First-principles data

Fe3CrO6 [R-3] by r2SCAN -> volume per atom 9.9 A^3/atom
CsBi(SO4)2 [P321] by r2SCAN+rVV10 -> volume per atom 16.7 A^3/atom
Hf2Ta2O9 [P2/c] by r2SCAN -> volume per atom 10.2 A^3/atom
Sc2Ni2AsP [Pmn21] by r2SCAN -> volume per atom 14.5 A^3/atom
Fr2GeH6 [R3m] by r2SCAN -> volume per atom 22.3 A^3/atom
AuInTe2 [Ibam] by PBEsol -> volume per atom 30.3 A^3/atom
Eu2Ir2GaSn3 [Cm] by LDA -> volume per atom 20.9 A^3/atom
LiSrSb [P-6m2], spin-restricted by r2SCAN+rVV10 -> volume per atom 28.4 A^3/atom; vs experiment: LiSrSb (Pnma): volume = 27.29 Å³/atom (diffraction)